Calculated properties

Calculations on Si substituting for Ga (site 2 of 4) in Ga8PAs7 (space group R3) (1 in 16) with DFT-LDA yield an energy of substitution of 0.94 eV. Calculations on NiBi4 (space group P4/nbm) with DFT-LDA yield a DOS near E_F (about ±0.2 eV) of 0.492 states/eV per atom. With DFT-LDA, we obtain for chlorine incorporated on the oxygen sublattice (Cl_O) (site 1 of 3) in Pb2NaO6I (space group P21/c) (substituted fraction x = 1/24) (remark: doubtful: it includes the strain energy of another functional's geometry) an energy of substitution of 1.46 eV. Calculations on a neutral mercury vacancy (V_Hg) in HgBa2PSb (space group P-1) (30-atom supercell, referenced to the pure elements) with HSE06 hybrid DFT (remark: doubtful: it includes the strain energy of another functional's geometry) yield a ΔE_f of 1.43 eV. With rVV10, we obtain for CuTlS (space group P4/nmm) a formation energy per atom of -0.29 eV atom⁻¹. Experiment gives it a formation enthalpy of -88.31 kJ/mol (298 K, EMF of cells with a Cu+ solid electrolyte). Calculations on RhCoSb4 (space group Pc) with PET-OMat-S (machine-learned potential) yield a V/N of 21.5 Å3/atom. With HSE06 hybrid DFT, we obtain for MgLaCuZn (space group F-43m) a DOS near E_F (about ±0.4 eV) of 0.454 states/eV per atom. With r2SCAN meta-GGA, we obtain for an ultrathin sheet of GaAlIn2S3Se a formation energy per atom of -0.77 eV atom⁻¹. Calculations on RuBaSbO6 (space group P312) with r2SCAN meta-GGA yield a maximum local spin moment of 2.048 μB. Calculations on the (001) facet of TlCO2H (space group Pnna) (5.8 Å thick film) with WC yield a CBM depth below vacuum of 3.43 eV. Calculations on Sr2OsRhO6 (space group R-3) with HSE06 hybrid DFT yield a net spin moment of 0.30 μB per atom. With vdW-DF-cx, we obtain for NbW6Mo (space group P4/mmm) a DOS near E_F (about ±0.4 eV) of 0.437 states/eV per atom. With DFT (PBEsol), we obtain for Al4CoSc2Ge2 (space group I4/mmm) a formation energy per atom of -0.64 eV atom⁻¹. With optB88-vdW, we obtain for the neutral gallium self-interstitial (Ga_i) in GaBa (space group P63/mmc) (calculated in a cell of 24 atoms) (remark: doubtful) a DOS near E_F (about ±0.4 eV) of 0.804 states/eV per atom. Calculations on tin incorporated on the indium sublattice (Sn_In) (next to 2 As and 2 Te) in In3AgAs2Te2 (space group P-4m2) (substituted fraction x = 1/12) with DFT (PBEsol) (remark: doubtful) yield a total magnetization of the cell of 0.213 μB and a maximum local spin moment of 0.026 μB. With DFT (PBEsol), we obtain for the (10-10) facet of ZnCo3 (space group R-3m) (4.3 Å thick film) a calculated band gap of 0.00 eV. With DFT-LDA, we obtain for a neutral silicon antisite on the aluminum site (Si_Al) in AlYSi (space group P31m) (54-atom supercell, referenced to the pure elements) (remark: doubtful: it includes the strain energy of another functional's geometry) a ΔE_f of 0.53 eV. Calculations on the (001) facet of Ni2Mo (space group I4/mmm) (21.5 Å thick film) with r2SCAN+rVV10 yield a DOS near E_F (about ±0.2 eV) of 0.992 states/eV per atom. With HSE06 hybrid DFT, we obtain for B8PAs6Sb (space group Cm) a calculated largest energy gap near the Fermi level of 1.539 eV and a calculated HOMO-LUMO gap of 1.539 eV. With r2SCAN+rVV10, we obtain for the neutral chlorine self-interstitial (Cl_i) in lead chloride (PbCl2) (space group Fm-3m) (calculated in a cell of 24 atoms) a total magnetization of the cell of 1 μB and a maximum local spin moment of 0.399 μB. Calculations on the (100) facet of iron platinum (FePt) (space group C2/m) (13.0 Å thick film) with CHGNet 0.3.0 (machine-learned potential) yield a surface energy γ of 0.70 J m⁻². Calculations on the (101) facet of ScY2Te2 (space group P4/mbm) (12.4 Å thick film) with BEEF-vdW (remark: doubtful: it includes the strain energy of another functional's geometry) yield a surface energy γ of 0.83 J m⁻². With DFT (PBEsol), we obtain for the (100) facet of InAg5Au4 (space group C2/m) (14.5 Å thick film) a DOS near E_F (about ±0.2 eV) of 0.280 states/eV per atom. With HSE06 hybrid DFT, we obtain for the (100) facet of zirconium disulfide (ZrS2) (space group P21/m) (19.2 Å thick film) a ⟨d_NN⟩ of 2.553 angstrom, a film thickness t from the outermost nuclear positions of 17.28 angstrom and a min. internuclear distance of 2.481 angstrom.